How well do first-principles methods describe C8H8Cl2N4 (P-1)?

Volume
- calculated, r2SCAN+rVV10: 10.34 Å³/atom
- expt.: 10.74 Å³/atom (120 K, diffraction)